Computed values

[HSE06 with spin-orbit coupling] PaPS in P2_1/c: theoretical band gap = 0.97 eV
[HSE06 hybrid DFT] Ca5Sb3H in Pnma: net magnetic moment = 0.00 μB per atom
[r2SCAN meta-GGA] In3Pd4Li in Im-3m: net magnetic moment = 0.00 μB per atom
[r2SCAN+rVV10] β-trilithium tantalate: theoretical band gap = 5.12 eV [experimental value: smallest direct gap 4.85 eV (diffuse reflectance)]